Calculations on NiSrSO6 in P312, trigonal with PBEsol yield a volume of 11.4 Å³ per atom.

Calculations on FeCuSbAsS6 in R3 with PBEsol yield a volume of 18.5 Å³ per atom.

Calculations on FeO in I4/mmm, tetragonal with PBEsol (remark: not the ground state) yield a volume of 9.7 Å³ per atom. In experiments on FeO (R-3m), the volume is 10.07 Å³/atom (8 K, diffraction).

Calculations on BTe in Fmm2, orthorhombic with LDA yield a volume of 20.4 Å³ per atom.

Calculations on TaTi2C in P63/mmc, hexagonal with r2SCAN+SOC yield a volume of 14.3 Å³ per atom.

Calculations on InGaAsSb in P4/mmm (at 1 GPa) with HSE06 yield a volume of 23.1 Å³ per atom.

Calculations on V4Pd5Pt3 in C2 (+4.5% biaxial strain in the (001) plane) with r2SCAN yield a volume of 14.8 Å³ per atom.

With MACE-MPA-0 (machine-learned potential), we obtain for PtTa in Pm-3m, cubic a volume of 17.1 Å³ per atom.